Simulation summary

| crystal | space group | case | method | remark | result | experimental value |
|---|---|---|---|---|---|---|
| cubic MgTiNi2 | Fm-3m, No. 225 | - | DFT (PBEsol) | - | lowest optical phonon frequency at Γ (imaginary shown as negative) 139.2 cm⁻¹; electron mean free path at 300 K 4.564 nm | - |
| Rh2CuSi | Fm-3m | - | DFT (PBEsol) | without LO-TO splitting | highest-frequency Γ mode without LO–TO splitting 269 cm⁻¹ | - |
| tetragonal ScZrRu2 | P4/mmm, No. 123 | - | HISS+SOC | - | calculated VBM–CBM gap 0.00 eV | - |
| trigonal MgTlO6I | P312, No. 149 | under 16 GPa | DFT-LDA | - | average volume per atom 10.7 Å3/atom | - |
| tetragonal BaAg2PtAu | I4mm, No. 107 | - | DFT (PBEsol) | - | B_0 81 GPa | - |
| Na2MnSnS4 | I-4 | +2% biaxial strain in the (001) plane | r²SCAN+rVV10 | doubtful: it relaxed to a cell whose proportions differ from the given one's by over 8% | average volume per atom 24.4 Å3/atom | - |
| orthorhombic BeZn3SeTe3 | Amm2, No. 38 | - | DFT (PBEsol) | - | formation energy from the elements -0.44 eV/atom | - |
| triclinic CaB2SiS6 | P1, No. 1 | - | vdW-DF3-opt1 | - | m_e* 0.46 m_0 | - |
| monoclinic Al2SSe2 | Cc, No. 9 | (010) plane strained biaxially by +2% | HSE06 hybrid DFT | - | calculated smallest valence-to-conduction band gap at the same k-point 3.448 eV | - |
| trigonal SnGeSiO6 | P312, No. 149 | - | SOGGA11 | without LO-TO splitting | highest-frequency Γ mode without LO–TO splitting 748 cm⁻¹ | - |
| monoclinic NaTlFe2Se4 | C2, No. 5 | lattice parameters set to NaTlFe2S4 values | PBEsol+DMFT | - | largest paramagnetic-state d-shell local moment at long times 3.318 Bohr magnetons; largest instantaneous d-electron local moment 3.492 Bohr magnetons | - |
| orthorhombic ordered Ba0.5Sr0.5O2 | Pmmm, No. 47 | m/n superlattice, m = 1, n = 1 | r²SCAN+D3(BJ)-ATM | - | static dielectric constant ε_0 10.8 | - |
| MgYSc2O | P4/mmm | - | DFT (PBEsol) | - | formation energy from the elements -1.27 eV/atom | - |
| trigonal TiPt2S2Se4 | P3m1, No. 156 | (0001) plane strained biaxially by -1.5% | GFN1-xTB (tight binding) | doubtful: it relaxed to a cell whose proportions differ from the given one's by over 8% | lowest optical phonon frequency at Γ (imaginary shown as negative) -50.11 cm⁻¹ | - |
| trigonal TiGe3C4 | P3m1, No. 156 | - | DFT (PBEsol) | without LO-TO splitting | highest-frequency Γ mode without LO–TO splitting 757 cm⁻¹ | - |
| rhombohedral ordered Cd0.8Zn0.2S0.8Se0.2 | R3m, No. 160 | (0001) plane strained biaxially by +2.4% | PET-OMat-S (machine-learned potential) | - | average volume per atom 26.4 Å3/atom | - |
| Ga3NPSb | P3m1 | - | DFT-LDA | doubtful: it includes the strain energy of another functional's geometry | formation energy from the elements -0.06 eV/atom | - |
| TiAg3 | P63/mmc | +1% biaxial strain in the (0001) plane | r²SCAN-L | doubtful | avg. in-plane stress (+ = tension) 1.834 GPa | - |
| Ba2CuIn | Fm-3m | - | HSE06 hybrid DFT | - | density of states within about 0.2 eV of the Fermi energy 0.758 states/eV per atom; Fermi velocity averaged over the Fermi surface 3.963 10⁵ m/s; Voigt–Reuss–Hill shear modulus 8.95 GPa; VRH Young's modulus 23.65 GPa; C11 27.47 GPa; C12 19.40 GPa | - |
| rhombohedral Hf2Mn3Fe | R-3m, No. 166 | +1% uniaxial deformation along [0001] | DFT (PBEsol) | without LO-TO splitting | highest-frequency Γ mode without LO–TO splitting 337 cm⁻¹ | - |
| monoclinic CuF3 | C2/m, No. 12 | -2.4% equibiaxial strain in (001), other strain components zero | HSE06+D3(BJ) | - | calculated VBM–CBM gap 3.81 eV | - |
| wurtzite GaP | - | +3% equibiaxial strain in (11-20), other strain components zero | DFT (PBEsol) | - | calculated smallest valence-to-conduction band gap at the same k-point 1.161 eV | GaP (P63mc): band gap = 2.19 eV (nanostructure, film, 10 K, photoluminescence excitation) |
| hexagonal RhAs | P6_3/mmc, No. 194 | - | HSE06 hybrid DFT | without LO-TO splitting | highest-frequency Γ mode without LO–TO splitting 225 cm⁻¹ | - |
| rhombohedral RuW2N3 | R32, No. 155 | - | DFT (PBEsol) | - | formation energy from the elements -0.06 eV/atom | - |
| orthorhombic ordered HfTa0.5Nb0.5Ge | Immm, No. 71 | [001], [010] shear strain component = +3% | DFT-LDA | - | density of states within about 0.2 eV of the Fermi energy 0.452 states/eV per atom; total energy per atom referenced to zero strain 3.811 meV atom⁻¹; τ_shear 2.323 GPa | - |
| trigonal Sr2SH2 | P-3m1, No. 164 | - | PET-OMAD-S (machine-learned potential) | - | formation energy from the elements -1.22 eV/atom | - |
| cubic AuInSn | F-43m, No. 216 | - | r2SCAN meta-GGA | - | bulk resistivity at room temperature 12.2 μΩ-cm | - |
| orthorhombic BeMn2O3 | Imm2, No. 44 | - | r2SCAN meta-GGA | not the ground state | average volume per atom 10.9 Å3/atom | - |
| cubic SrCu4In | F-43m, No. 216 | - | rev-vdW-DF2 | - | density of states within about 0.2 eV of the Fermi energy 0.444 states/eV per atom | - |
| trigonal CaSc2Te3 | P-3m1, No. 164 | - | SevenNet-l3i5 (machine-learned potential) | - | B_0 52 GPa | - |
| rhombohedral ordered In0.8Al0.2P0.2As0.8 | R3m, No. 160 | - | r2SCAN meta-GGA | - | calculated VBM–CBM gap 0.59 eV | - |
| Ti2Mo2C3 | C2/m | - | HISS | - | calculated VBM–CBM gap 0.00 eV | - |